DFT results

Formula, Space group, Theory, Remark, Volume [Å³/atom], expt.
α-SnSe, Pnma, HSE06+D3, -, 25.2, SnSe (Fm-3m): volume = 27.27 Å³/atom (diffraction)
Co3YB2, P6/mmm, rev-vdW-DF2, -, 10.8, volume = 11.11 Å³/atom (diffraction)
AlNiY, P-62m, PBE, -, 18.3, -
Sn4As3, R-3m, r2SCAN0, -, 25.4, volume = 24.76 Å³/atom (diffraction)
Ir2EuSi2, I4/mmm, revPBE+D3, -, 16.4, volume = 16.78 Å³/atom (diffraction)
C15 Zn2Zr, -, BEEF-vdW, -, 17.1, volume = 16.86 Å³/atom (diffraction)
rock-salt LiCl, Fm-3m, vdW-DF3-opt2, -, 16.4, volume = 17.00 Å³/atom (diffraction)
Zn2Mo3O8, P63mc, SCAN, -, 10.9, "volume = 11.00 Å³/atom (18 K, diffraction)"
MnGeAs2, I-42d, r²SCAN, -, 23.5, -
InNbO4, P2/c, r2SCAN+rVV10, -, 12.0, volume = 11.96 Å³/atom (diffraction)
NaCl-type TbN, -, r²SCAN, -, 15.0, volume = 15.01 Å³/atom (diffraction)
α-BeCl2, -, revPBE+D3, -, 21.5, volume = 22.58 Å³/atom (diffraction)
Rh2Lu Laves phase, -, PBE, -, 17.4, volume = 16.58 Å³/atom (diffraction)
CdBiO2Cl, P21/m, BLYP, it relaxed far from the starting structure, 22.8, "volume = 18.65 Å³/atom (293 K, diffraction)"
CuSiO3·H2O, R-3, r2SCAN+D4, -, 9.8, volume = 9.99 Å³/atom (diffraction)
chalcopyrite GaAgTe2, -, HSE06+D3, -, 29.3, volume = 29.51 Å³/atom (diffraction)
MoSi2-type Al2Os, -, HSE06, -, 13.7, -
δ-Er2S3, P21/m, HSEsol, -, 22.4, volume = 22.95 Å³/atom (diffraction)
PtPr, Pnma, optB88-vdW, -, 24.7, -
BaMn2As2, I4/mmm, r2SCAN+D3, -, 22.9, -
Tl2TeBr6, P4/mnc, r²SCAN, -, 33.9, volume = 33.10 Å³/atom (diffraction)
L12 Pd3Fe, Pm-3m, "MACE-MPA-0 (a learned potential that was trained on PBE), at its own relaxed structure and not DFT's", -, 14.8, -
W2BiSmO9, Pnma, AM05, -, 14.2, "volume = 14.09 Å³/atom (293 K, diffraction)"
α-SnS, -, PBEsol, -, 23.4, volume = 24.31 Å³/atom (diffraction)